Calculated properties

Task: estimate the MACE-MPA-0 (machine-learned potential) result for O4TiV (Cmmm, orthorhombic) (+1.6% biaxial strain in (100), no Poisson relaxation).
Answer: energy relative to the unstrained cell 8.737 meV/atom and mean in-plane stress, positive in tension 7.992 GPa

Q: What does PBE give for BLiO4Pb (I-4, tetragonal)?
A: The formation energy is -1.69 eV per atom.

Task: estimate the TPSS result for O6ScY3 (R-3, rhombohedral) (remark: doubtful: it includes the strain energy of another functional's geometry).
Answer: energy relative to the P3m1 structure -96.48 meV/atom

Q: What does PBEsol give for MgLa2BiO6 (R-3) (at 4 GPa)?
A: The change in volume is -3.537 %.

Task: estimate the optB88-vdW result for InMn3SbTi3 (Amm2, orthorhombic) (biaxial ε∥ = +0.8%, (001) plane) (remark: doubtful).
Answer: magnetic moment 0.53 μB per atom

Task: estimate the PBE result for AlC4GaMn4 (C2/m, monoclinic) (cell parameters taken from Mn4GaAlB4).
Answer: density of states within about 0.2 eV of the Fermi level 0.610 states/eV per atom, spin polarisation near the Fermi level -21.54 % and largest spin moment on one atom 1.584 μB

Q: What does PBE give for InLi2Pd (F-43m, cubic) (cell parameters taken from Li2PdAl)?
A: The density of states at the Fermi level is 0.342 states/eV per atom and the mean Fermi velocity is 9.419 10⁵ m/s.

Q: What does PBE+U give for Ni3AsF12 (Im-3m)?
A: The largest spin moment on one atom is 1.720 μB.

Q: What does HSE06@PBE give for In2GaAlN4 (P3m1) (-1.6% biaxial strain in the (0001) plane)?
A: The calculated smallest direct gap is 1.459 eV.

Task: estimate the PBEsol result for CGe2Si2Sn (Imm2, orthorhombic) (shear strain of +1.5% between the [001] and [100] directions).
Answer: density of states within about 0.2 eV of the Fermi level 0.235 states/eV per atom, energy relative to the unstrained cell 0.559 meV/atom and shear stress 0.647 GPa

Q: What does PBEsol give for Al4Co2MnNi (Cmmm, orthorhombic)?
A: The magnetic moment is 0.09 μB per atom.

Q: What does PBE+D3(BJ) give for Ga8SSe5Te2 (P3m1, trigonal) (uniaxially strained by -1.5% along [11-20])?
A: The energy relative to the unstrained cell is 1.592 meV/atom and the uniaxial stress, positive in tension is -1.265 GPa.

Task: estimate the PBEsol result for O6SnSr2Zr (I4/m, tetragonal) (uniaxially strained by +0.8% along [001]).
Answer: lattice constant a 5.707 Å, lattice constant c 8.324 Å, density 5.894 g/cm³, mean distance to the nearest neighbour 2.173 Å, shortest distance from Sn to its first shell of neighbours 2.058 Å and longest distance from Sn to its first shell of neighbours 2.076 Å

Q: What does PW91 give for GaO4V (Cmmm, orthorhombic)?
A: The hole mass (harmonic mean over directions) is 1.956 m_e.

Q: What does LDA give for ReS2Te2W (P-6m2, hexagonal)?
A: The density of states within about 0.2 eV of the Fermi level is 0.382 states/eV per atom.

Task: estimate the PBE result for Ti2N2O (Cmc21).
Answer: electron effective mass 0.93 electron masses

Task: estimate the rev-vdW-DF2 result for Ga2Ge2Te5 (R3m, rhombohedral).
Answer: density 6.231 g/cm³, mean distance to the nearest neighbour 2.810 Å, lattice constant a 4.095 Å, lattice constant c 50.78 Å and mean distance from the Ga site to its 6 nearest neighbours 2.887 Å

Q: What does SCAN give for HgPbS2 (R3m, rhombohedral)?
A: The calculated band gap is 0.52 eV.

Q: What does PBEsol give for isoferroplatinum (FePt3) (remark: not the ground state)?
A: The density of states within about 0.2 eV of the Fermi level is 1.125 states/eV per atom, the mean Fermi velocity is 2.985 10⁵ m/s, the spin polarisation near the Fermi level is -35.43 % and the largest spin moment on one atom is 3.267 μB.
In the lab, FePt3 (Pm-3m) shows an ordered moment of 3.3 μB (for Fe, neutron diffraction).

Q: What does LDA give for BCSi (P-6m2, hexagonal)?
A: The density of states within about 0.2 eV of the Fermi level is 0.211 states/eV per atom and the mean Fermi velocity is 12.54 10⁵ m/s.

Task: estimate the PBE+D3(BJ) result for 1T-TiSe2 (P-3m1).
Answer: volume 20.5 Å³ per atom
When it is measured, the volume is 21.60 Å³/atom (diffraction).

Task: estimate the rev-vdW-DF2 result for MgPbS2 (R3m, rhombohedral) (under 1.5 GPa pressure).
Answer: calculated band gap 1.11 eV

Q: What does PBE+SOC give for rock-salt ZnS (Fm-3m)?
A: The calculated band gap is 0.00 eV.
As measured, ZnS (β, F-43m) has a band gap of 3.66 eV.

Task: estimate the vdW-DF result for CoMn2Pd (P-6m2, hexagonal) (remark: not the ground state).
Answer: magnetic moment 2.29 μB per atom

Task: estimate the PBEsol result for B2N6Sc3Y (Cm, monoclinic) (biaxial ε∥ = -1%, (100) plane).
Answer: volume 14.3 Å³ per atom

Task: estimate the PBEsol result for CaF2Na2O (P4/mmm, tetragonal) (biaxial ε∥ = -1%, (001) plane) (remark: without LO-TO splitting).
Answer: highest zone-center phonon 393 cm⁻¹

Task: estimate the PET-MAD-S 1.6 (machine-learned potential) result for hexagonal-diamond Ge (P63/mmc).
Answer: volume 23.0 Å³ per atom
In the lab, Ge (Fd-3m) shows a volume of 22.63 Å³/atom (diffraction).

Task: estimate the r2SCAN result for wurtzite BN.
Answer: volume 5.9 Å³ per atom
Experimentally, BN (F-43m) has a volume of 5.91 Å³/atom (diffraction).

Q: What does HSE03 give for BaH2Te2Ti (Pmm2, orthorhombic) (+2.25% biaxial strain in (100), no Poisson relaxation)?
A: The calculated smallest direct gap is 0.426 eV.

Q: What does LAK give for AsFe2 (P4/nmm, tetragonal)?
A: The density of states within about 0.4 eV of the Fermi level is 0.637 states/eV per atom and the largest spin moment on one atom is 2.687 μB.
Measurements on AsFe2 (P4/nmm) find an ordered moment of 1.28 μB (for Fe, neutron diffraction).

Task: estimate the PBEsol result for CuCrS2 (R3m).
Answer: lattice constant a 3.462 Å, lattice constant c 18.12 Å, density 4.757 g/cm³, mean distance to the nearest neighbour 2.259 Å, shortest distance from S to its first shell of neighbours 2.179 Å and longest distance from S to its first shell of neighbours 2.458 Å
Measurements on it find a = 3.481, c = 18.697 Å (300 K, diffraction).

Task: estimate the PBEsol result for Hf7ZrN8 (P-6m2) (-1% biaxial strain in the (10-10) plane).
Answer: volume 11.2 Å³ per atom